Compound, Symmetry, System, Method, Remark, Result, expt.
Ru2PtNi, "P3m1, trigonal", -, DFT (PBEsol), -, unit-cell edge length a 2.690 Å; cell parameter along the c axis 8.404 Å; mass density 14.37 g cm⁻³; mean nearest-neighbour (NN) spacing 2.556 Å; minimum nearest-neighbour distance 2.517 Å, -
IrNiSi2, "Pmn2_1, orthorhombic", "(100) surface, 3.5 Å film", DFT (PBE), -, electronic density of states near the Fermi level (within about 0.2 eV) 0.707 states/eV per atom, -
Heusler LiAg2In, Fm-3m, -, DFT (PBEsol), -, unit-cell edge length a 6.477 Å, a = 6.57 Å (diffraction)
TaP, "P-6m2, hexagonal", "(11-20) surface, 8.2 Å film", DFT (LDA), doubtful, electronic density of states near the Fermi level (within about 0.2 eV) 0.492 states/eV per atom, -
BaSrNF, R3m, -, DFT (PBE), doubtful; without LO-TO splitting, top zone-centre optical mode 407 1/cm, -
alpha-GaN, -, "(10-10) surface, 8.4 Å film", DFT (PBE), -, ionization energy 5.7 eV, GaN (P63mc): ionisation energy = 7.5 eV (p-type; sum of electron affinity and band gap)
Ga3AlAs2Sb2, "P3m1, trigonal", "neutral Sb-site vacancy (V_Sb) (site 2 of 2), 32-atom cell", TPSS, -, electronic density of states near the Fermi level (within about 0.4 eV) 0.099 states/eV per atom, -
SnSi9, "Cm, monoclinic", -, DFT (r2SCAN), -, unit-cell edge length a 6.795 Å; b 3.923 Å; cell parameter along the c axis 16.23 Å, -
MnPdSi, "P-62m, hexagonal", -, DFT (LDA), -, V/N 13 Å³/atom, -
Mg4SSe2Te, "Cm, monoclinic", "neutral S-site vacancy (V_S), 32-atom cell, from the pure elements", DFT (PBEsol), -, E_form 4.1 eV, -
FeNbSe4, Cm, -, PBE+D3(BJ), -, V/N 20 Å³/atom, -
CsRbCd2Br6, "Fm-3m, cubic", -, AM05, -, electron effective mass m* 0.13 m₀, -
chalcopyrite ZnSnP2, I-42d, "(110) surface, 5.9 Å film", DFT (PBE), -, CBM depth below vacuum 5.0 eV, "ZnSnP2 (chalcopyrite, I-42d): electron affinity = 4.25 eV"
BaSrZnAs2, "P3m1, trigonal", "(11-20) surface, 6.6 Å film", DFT (LDA), -, ionization energy 3.6 eV, -
Ba2CaWO6, "I4/m, tetragonal", -, DFT (r2SCAN), -, calculated widest band gap in the vicinity of the Fermi level 3.371 eV; calculated energy separation between the highest filled and lowest empty states 3.371 eV, "optical gap = 3.6 eV (at room temperature, from the onset of optical absorption)"
Sc2CN, "P4/mmm, tetragonal", "(110) surface, 9.2 Å film", DFT (r2SCAN), -, surface energy σ 1.4 J/m^2, -
Ge4S7Se, "P3m1, trigonal", -, PBE+D3(BJ), -, mass density 4.170 g cm⁻³; mean nearest-neighbour (NN) spacing 2.430 Å; unit-cell edge length a 3.432 Å; cell parameter along the c axis 23.19 Å; mean nearest-neighbour (NN) distance of germanium for a coordination number of 6 2.435 Å, -
WMo2, "I4/mmm, tetragonal", "(001) surface, 14.1 Å film", PET-OMAD-S (machine-learned potential), -, surface energy σ 3.6 J/m^2, -
FeB, -, "film, in (010) orientation,, about 7 Å thick, with Co for the outermost Fe", DFT (PBE), -, E_vac − EF 5.2 eV, -
wolframite-type ScTaO4, -, "neutral O-site vacancy (V_O) (next to 2 Sc and 1 Ta), 24-atom cell, from the pure elements", DFT (PBEsol), -, E_form 6.8 eV, -
Mo4S5Se3, Pm, -, PBE+D3(BJ), -, mean nearest-neighbour (NN) distance of molybdenum for a coordination number of 6 2.448 Å, -
GeSiO4, "P2/c, monoclinic", "(001) surface, 9.3 Å film", HSE06@PBE, -, ionization energy 8.7 eV, -
O3-type NaCrS2, R-3m, "(11-20) surface, 7.1 Å film", DFT (r2SCAN), -, CBM depth below vacuum 4.0 eV, -
MgCd2Hg3Te6, "P3m1, trigonal", "Hg-site Au (Au_Hg) (site 2 of 3), 16.7% Au", PBEsol+D3(BJ), -, calculated energy separation between the highest filled and lowest empty states 0.000 eV, -
Mo2AsP, "Pmc2_1, orthorhombic", "(010) surface, 6.4 Å film", DFT (PBE), -, E_vac − EF 3.4 eV, -
WMoS3Se, "Cm, monoclinic", "ultrathin sheet, 2 layers", DFT (LDA), -, electron effective mass m* 0.80 m₀, -
YSc2InN4, "I-4m2, tetragonal", "(100) surface, 11.7 Å film", DFT (PBE), -, surface energy σ 0.9 J/m^2, -
AuO2, I41/amd, "(001) surface, 4.7 Å film", DFT (PBEsol), -, electronic density of states near the Fermi level (within about 0.2 eV) 1.732 states/eV per atom, -
Li2CdPd, "Fm-3m, cubic", "neutral Li-site vacancy (V_Li), 32-atom cell, from the pure elements", PW91, doubtful: it includes the strain energy of another functional's geometry, E_form 0.9 eV, -
ZnI2O6, "P3, trigonal", "neutral I-site vacancy (V_I) (site 2 of 2), 27-atom cell, from the pure elements", MACE-MPA-0+D3(BJ) (machine-learned potential), -, E_form 6.3 eV, -
Ag2LiCl2Br, "P3m1, trigonal", "neutral Ag-site vacancy (V_Ag) (next to 3 Br and 3 Cl), 24-atom cell", B3LYP, doubtful, total spin magnetic moment of the cell 1 Bohr magnetons, -
Sn3S4Se2, "P-3m1, trigonal", -, MACE-MPA-0+D3(BJ) (machine-learned potential), -, elastic constant C44 10.59 GPa, -